Computed values

With r²SCAN+rVV10, we obtain for the (11-20) surface of AlBNSb (P3m1) (5.1 Å film) an EA of 4.36 eV.
Calculations on the (100) facet of cesium scandium fluoride (CsScF4) (I-4m2) (4.1 Å thick layer) with DFT (PBE) yield an EA of 1.70 eV.
With DFT (PBEsol), we obtain for a (10-10) film of Al5GaN6 (about 9 Å thick ({11-20} on the underlying hexagonal axes), with Sc for the outermost Al) an EA of 1.73 eV.
Calculations on a sheet of WMo2S6 (Cm) (2 layers) with PBE+D3(BJ) (remark: doubtful) yield an EA of 4.23 eV.
Calculations on a nanosheet of TiPBr (P3m1, No. 156) (5L) with DFT-LDA (remark: doubtful) yield an EA of 4.33 eV.
With HSE06@PBE, we obtain for the (10-10) surface plane of wurtzite gallium phosphide (P6<sub>3</sub>mc, No. 186) (film 13.3 angstroms in thickness) an EA of 3.61 eV. In experiments on GaP (F-43m), the electron affinity is 4 eV (300 K).
Calculations on the (11-20) surface plane of wurtzite magnesium telluride (P6<sub>3</sub>mc, No. 186) (film 6.8 angstroms in thickness) with DFT (PBEsol) yield an EA of 3.13 eV.
Calculations on the (001) surface plane of rock-salt silver bromide (Fm-3m, No. 225) (film 14.6 angstroms in thickness) with r2SCAN meta-GGA yield an EA of 4.30 eV. In experiments on AgBr (Fm-3m), the electron affinity is 3.5 eV (approximate value).
Calculations on the (110) surface of CaGeN2 (I-42d) (7.7 Å film) with PBEsol+D3(BJ) yield an EA of 2.57 eV.
Calculations on a nanosheet of PbHgTe<sub>2</sub> (R3m, No. 160) (3L) with SCAN (remark: doubtful) yield an EA of 4.92 eV.
With HSE06@PBE, we obtain for a nanosheet of ordered In<sub>0.5</sub>Ga<sub>0.5</sub>Se (Cm, No. 8) (layer number N = 1) (remark: doubtful) an EA of 3.32 eV.
With PBE+D3(BJ), we obtain for the (10-10) surface of wurtzite AlP (P63mc) (10.0 Å film) an EA of 3.75 eV.
Calculations on the (001) surface of rock-salt CdS (Fm-3m) (5.4 Å film) with DFT (PBEsol) yield an EA of 4.48 eV. In experiments on CdS (P63mc), the electron affinity is 4.8 eV (single crystal, photoemission).
Calculations on a nanosheet of HfSSe (Cm, No. 8) (2L) with PBE+D3(BJ) yield an EA of 5.07 eV.
Calculations on P substituting for As in a sheet of WAsBr (under +2% of biaxial strain in its plane, 1 in 12) with DFT-LDA (remark: doubtful) yield an EA of 5.36 eV.
With DFT (PBEsol), we obtain for the (11-20) surface of PbSnSeTe (R3m) (8.7 Å film) an EA of 3.90 eV.
Calculations on the (10-10) surface plane of alpha-sodium disulfide (film 17.7 angstroms in thickness) with HSE06@PBE yield an EA of 2.95 eV.
With PBEsol+D3, we obtain for the (11-20) surface of delafossite CuInO2 (R-3m) (10.1 Å film) an EA of 4.50 eV.
Calculations on a nanosheet of CrBr<sub>3</sub> (chromium tribromide) with DFT (PBE) yield an EA of 4.75 eV.
With DFT (PBEsol), we obtain for the (110) surface of LiInO2 (I41/amd) (4.6 Å film) an EA of 3.89 eV.
With rev-vdW-DF2, we obtain for the (11-20) surface plane of WSiC<sub>2</sub> (R3m, No. 160) (film 6.2 angstroms in thickness) an EA of 4.76 eV.
Calculations on a nanosheet of SnSeS (P1, No. 1) (2L) with PBE+D3(BJ) (remark: doubtful) yield an EA of 5.31 eV.
With DFT (PBEsol), we obtain for the (100) surface plane of AlGa<sub>2</sub>N<sub>3</sub> (Imm2, No. 44) (film 4.7 angstroms in thickness) an EA of 4.11 eV.
Calculations on a nanosheet of 2H-tungsten ditelluride (layer number N = 1) with PBE0@PBE yield an EA of 2.92 eV.
With DFT (PBEsol), we obtain for the (001) surface plane of alpha-PbO2-type titanium dioxide (film 7.3 angstroms in thickness) an EA of 4.52 eV. When TiO2 (phase not stated) is measured, the electron affinity is 4.1 eV (from conduction band minimum versus vacuum).
With DFT (PBEsol), we obtain for a (11-20)-oriented slab of ordered Cd<sub>0.5</sub>Zn<sub>0.5</sub>S (~8 Å thick, indexed on the ordered crystal's axes, outermost S replaced by O) an EA of 4.12 eV.
Calculations on the (11-20) surface plane of ordered Ga<sub>0.2</sub>Al<sub>0.8</sub>P (R3m, No. 160) (film 3.9 angstroms in thickness) with DFT (PBE) yield an EA of 3.75 eV.
With DFT (PBE), we obtain for the (010) surface of Pb6SeS5 (C2/m) (19.2 Å film) an EA of 4.06 eV.
Calculations on the (11-20) surface of GaAlNAs (R3m) (3.6 Å film) with PBE+D3 yield an EA of 3.42 eV.
With HSE06@PBE, we obtain for a nanosheet of YBiSSe<sub>2</sub> (R3m, No. 160) (2L) (remark: doubtful) an EA of 4.01 eV.
Calculations on the (0001) surface plane of corundum-type gallium oxide (film 9.0 angstroms in thickness) with DFT (PBEsol) yield an EA of 4.07 eV. When Ga2O3 (C2/m) is measured, the electron affinity is 4 eV (approximate).
With DFT (PBEsol), we obtain for a (001)-oriented slab of ZnF<sub>2</sub> (zinc fluoride) (~8 Å thick, outermost Zn replaced by Hg) (remark: doubtful) an EA of 4.59 eV.